Computed values

- monoclinic LaAlS2 (space group Pm, No. 6): hybrid DFT (HSE06) theoretical band gap 0.6 eV
- ZnHgTe2 (space group Pmn21), at 1 GPa: HISS theoretical band gap 1.3 eV
- InB4NAs4 (space group R3m), +1.2% biaxial strain in the (10-10) plane: hybrid DFT (HSE06) theoretical band gap 0.8 eV
- orthorhombic BS (space group Fmm2, No. 42): DD-RSH-CAM theoretical band gap 3.4 eV [observed: BS (rhombohedral layered r-BS, R-3m): band gap = 3.1 eV (powder, 300 K, UV-visible absorption spectroscopy)]
- full-Heusler Sr2AuBi: DFT-PBEsol theoretical band gap 0.3 eV
- PdIn4Sb (space group C2/m): HISS+SOC theoretical band gap 0.0 eV
- orthorhombic Mg7CdO8 (space group Cmmm, No. 65): DD-r2SCANH theoretical band gap 5.8 eV
- 1T-HfS2 (space group P-3m1, No. 164): r2SCAN+D3(BJ) theoretical band gap 1.4 eV [observed: band gap = 1.96 eV (indirect)]
- Ga (space group R-3m), at 1 GPa: hybrid DFT (HSE06) theoretical band gap 0.0 eV [observed: Ga (Cmce) at ambient pressure: band gap = 0 eV (a metal, no gap)]
- trigonal Be2CdZn3Te6 (space group P3m1, No. 156), applied [1-100]–[11-20] shear of +1.5%: optPBE-vdW theoretical band gap 1.1 eV
- Ti2IrSi2 (space group Immm): HSEsol theoretical band gap 0.0 eV
- orthorhombic GaAl2As2Sb (space group Imm2, No. 44), +3.6% (010) biaxial strain, out-of-plane dimension fixed: hybrid DFT (HSE06) theoretical band gap 1.3 eV